Computed values

With SG4, we obtain for Mo2TaVC4 (R-3m) a formation energy per atom of -0.25 eV per atom.
Measurements on Au3In (Pmmn) find a volume of 17.98 Å³/atom (diffraction). With MS-PBEl, we obtain for orthorhombic Au3In (Pmm2, #25) a mean atomic volume of 18.3 Å^3/atom.